{"compound": "sodium vanadium nitride (Na3V6N11)", "space_group": "P4bm", "system": "-2% strain applied along the [100] axis", "method": "PBEsol", "volume per atom [Å³/atom]": 13.7}
{"compound": "AuCuSn2", "space_group": "P-3m1", "system": "-1.5% uniaxial strain along [0001]", "method": "PBEsol", "volume per atom [Å³/atom]": 20.2}
{"compound": "NiAg9 intermetallic", "space_group": "P-6m2", "method": "r²SCAN", "volume per atom [Å³/atom]": 16.7}
{"compound": "Fe2Ni intermetallic", "space_group": "Fmmm", "method": "SevenNet-l3i5 (machine-learned potential)", "volume per atom [Å³/atom]": 11.6}
{"compound": "Ca3WO6", "space_group": "R-3", "system": "at 16 GPa", "method": "PBEsol", "volume per atom [Å³/atom]": 12.4, "experimental value": "Ca3WO6 (P21/c) at ambient pressure: volume = 12.91 Å³/atom (diffraction)"}
{"compound": "LiLu4Co intermetallic", "space_group": "F-43m", "method": "PBE", "volume per atom [Å³/atom]": 23.8}
{"compound": "yttrium scandium indium nitride (YScIn2N4)", "space_group": "Pm", "method": "PET-OMAD-S (machine-learned potential)", "volume per atom [Å³/atom]": 12.6}
{"compound": "magnesium titanium oxide (MgTiO3)", "space_group": "Imma", "method": "CHGNet 0.3.0 (machine-learned potential)", "volume per atom [Å³/atom]": 10.4, "experimental value": "MgTiO3 (R-3): volume = 10.25 Å³/atom (diffraction)"}
{"compound": "lithium lanthanum vanadium oxide (LiLaV2O7)", "space_group": "I-4m2", "system": "+1% strain applied along the [110] axis", "method": "PBEsol+U", "volume per atom [Å³/atom]": 11.7}
{"compound": "lead strontium ruthenium oxide (PbSrRu2O6)", "space_group": "P4mm", "method": "PBE", "volume per atom [Å³/atom]": 12.6}
{"compound": "barium strontium lead oxide (BaSrPb2O6)", "space_group": "P4/mmm", "method": "PBEsol", "volume per atom [Å³/atom]": 15.8}
{"compound": "Sr4GeBr4", "space_group": "P-43m", "method": "PBE", "volume per atom [Å³/atom]": 41.2}
{"compound": "ordered Zr0.25Ti0.75O2", "space_group": "P2", "system": "-1.6% strain applied along the [001] axis", "method": "r²SCAN", "volume per atom [Å³/atom]": 10.7}
{"compound": "ordered GaAs0.8Sb0.2", "space_group": "R3m", "method": "MACE-MPA-0+D3(BJ) (machine-learned potential)", "volume per atom [Å³/atom]": 23.9}
{"compound": "Cs4HFBr2", "space_group": "Cmmm", "system": "under biaxial strain of -1.2% in the (010) plane", "method": "PBE", "volume per atom [Å³/atom]": 37.6}
{"compound": "calcium titanium ruthenium oxide (Ca2TiRuO6)", "space_group": "P4/mmm", "method": "PET-OMat-S (machine-learned potential)", "volume per atom [Å³/atom]": 11.8}
{"compound": "Pt2GaAl2 intermetallic", "space_group": "P3m1", "method": "PBEsol", "volume per atom [Å³/atom]": 15.9}
{"compound": "TiSi2C2Sn", "space_group": "P3m1", "method": "MACE-MPA-0 (machine-learned potential)", "volume per atom [Å³/atom]": 14.0}
{"compound": "Al4PSb2As", "space_group": "Pmm2", "system": "at p = 8 GPa", "method": "PET-MAD-S 1.6 (machine-learned potential)", "volume per atom [Å³/atom]": 22.9}
{"compound": "magnesium cadmium zinc selenide (Mg3CdZn2Se6)", "space_group": "P3m1", "method": "MACE-MPA-0+D3(BJ) (machine-learned potential)", "volume per atom [Å³/atom]": 25.5}
{"compound": "MnFe6Pt intermetallic", "space_group": "P4/mmm", "method": "PET-OMat-S (machine-learned potential)", "volume per atom [Å³/atom]": 12.3}
{"compound": "ordered In0.5Al0.5N", "space_group": "Cm", "method": "RPBE", "volume per atom [Å³/atom]": 13.4}
{"compound": "TiWO5", "space_group": "Pm", "system": "-2% biaxial strain in the (001) plane", "method": "PET-OMat-S (machine-learned potential)", "volume per atom [Å³/atom]": 12.1}
{"compound": "α-BeBr2", "method": "PBE+D3(BJ)", "volume per atom [Å³/atom]": 26.3, "experimental value": "volume = 26.77 Å³/atom (diffraction)"}